Crystal  Symmetry  System  Theory  Remark  Result  measured
Cd3S2Se  P3m1  neutral Se vacancy (site 1 of 2), 36-atom cell, from the pure elements  PET-OMAD-S (machine-learned potential)  -  defect formation enthalpy ΔH_f 2.57 eV  -
Ta2CdO6  #12  -  PBEsol  -  bulk modulus K 116 GPa  -
AlVC2  R3m  Ga substituting for Al, 1 in 7  PBEsol  -  cell length a 3.253 Å; c-axis lattice parameter 15.31 Å; ΔV/V (per-atom volumes) 0.206 %  -
ordered Sn0.5Si0.5O2  #150  -  rigid-ion Morse (force field)  -  atomic volume 20.2 Å³/atom  -
(11-20) MnCdTe2 surface  #156  6.8 Å film  HSE06  not the ground state  calculated VBM–CBM gap 2.08 eV  bulk MnCdTe2 (alloy, F-43m): band gap = 2.1 eV (293 K, optical absorption edge)
(010) Al3NPSb surface  #8  5.4 Å film  r2SCAN  -  mean nearest-neighbour distance 2.078 Å; geometric slab thickness excluding atomic radii 4.787 Å; minimum atomic pair distance r_min 1.804 Å  -
hexagonal ReB2  P63/mmc  -  PBEsol  -  cell length a 2.891 Å; c-axis lattice parameter 7.451 Å; ρ 12.79 g cm⁻³; mean nearest-neighbour distance 1.952 Å; minimum atomic pair distance r_min 1.817 Å  a = 2.9, c = 7.478 Å (hexagonal, powder), density = 12.68 g/cm³ (hexagonal, theoretical density from lattice)
AlIn4Ga3N8  P-4  -  MACE-MPA-0 (machine-learned potential)  -  Voigt–Reuss–Hill shear modulus 63.25 GPa; Hill-averaged Young's modulus 163.7 GPa; C11 185.2 GPa; C12 105.3 GPa; C13 110.0 GPa; C33 173.4 GPa  -
(100) Al2Mg surface  #63  8.3 Å film  PBEsol  doubtful  mean density of states in a window of roughly ±0.2 eV centred on E_F 0.357 states/eV per atom  -
(0001) β-Si3N4 surface  -  7.3 Å film  LDA  -  E_vac − E_CBM 4.22 eV  Si3N4 (amorphous): electron affinity = 2.1 eV
delta′-Ti2N  -  -  r2SCAN  -  mean density of states in a window of roughly ±0.4 eV centred on E_F 0.444 states/eV per atom  -
PtVSSe3  #6  2D form, 2 layers  PBE+D3(BJ)  -  mean density of states in a window of roughly ±0.2 eV centred on E_F 0.376 states/eV per atom; near-E_F spin polarization 60.41 %; maximum site-projected spin moment 1.068 μ_B  -
Si4GeC3  P3m1  -  SevenNet-l3i5 (machine-learned potential)  doubtful: it relaxed to a cell whose proportions differ from the given one's by over 8%  atomic volume 12.4 Å³/atom  -
ordered Al0.5In0.5As0.5Sb0.5  #25  -  LDA  -  atomic volume 27.8 Å³/atom  -
Zn3CdS4  P-43m  -  PBE  -  ρ 4.219 g cm⁻³; mean nearest-neighbour distance 2.391 Å; cell length a 5.561 Å; average bond length from Zn to its 4 closest atoms 2.372 Å  -
Ni3Te2  #11  -  WC  -  calculated VBM–CBM gap 0.00 eV  -
ordered Ge1.5Sn0.5SiN4  #6  -  r2SCAN+D3(BJ)  -  ω_max(Γ) of the simulation cell 1021 cm⁻¹  -
(11-20) ScInO3 surface  #156  8.4 Å film  PBEsol  -  ionization potential 5.93 eV  -
InLiO2  #129  neutral antisite lithium on the indium sublattice (Li_In), under +1.5% of biaxial strain in the (001) plane (on the ordered crystal's own axes), 32-atom cell  PBE+D3(BJ)  -  mean outward NN displacement Δr around the defect -0.020 Å; maximum host-atom displacement Δr_max 0.131 Å  -
Ga5Al3As8  P3m1  -  HSE06@PBE  -  calculated widest band gap in the vicinity of the Fermi level 1.521 eV; calculated gap between the highest occupied and lowest unoccupied levels 1.521 eV  -
ordered Cs0.5Li0.5Br0.5Cl0.5  #129  -  PBEsol  -  atomic volume 30.1 Å³/atom  -
(010) ordered Hf0.5Zr0.5O2 surface  #7  10.1 Å film  PBEsol  -  ionization potential 7.10 eV  -
GeSb2Te4  -  bismuth replacing antimony (Bi_Sb) (site 1 of 2) in a sheet, 1 in 8  PBEsol  doubtful  ionization potential 4.52 eV  -
Nb2PdS3Se3  #8  -  r2SCAN+D3(BJ)  -  E_form -0.93 eV per atom  -